Calculated properties

In experiments on NbSiAs (P4/nmm), the resistivity is 410 μΩ cm (300 K).
Task: estimate the r²SCAN result for NbSiAs [P4/nmm, No. 129] (remark: doubtful).
Answer: e-ph resistivity at 300 K (I ∥ ab) 37.38 uOhm cm, c-axis resistivity due to electron-phonon scattering at 300 K 53.66 uOhm cm, λep 0.159 and electron mean free path at 300 K 13.20 nm

As measured, Pd2Si (P-62m) has a resistivity of 18.91 μΩ cm (single crystal, in the basal plane, 293 K) and a resistivity of 13.7 μΩ cm (Fe2P type, single crystal, along c, 298 K).
Q: What does r²SCAN give for hexagonal Pd2Si?
A: The e-ph resistivity at 300 K (I ∥ ab) is 24.65 uOhm cm, the c-axis resistivity due to electron-phonon scattering at 300 K is 18.00 uOhm cm, the λep is 0.359 and the electron mean free path at 300 K is 9.042 nm.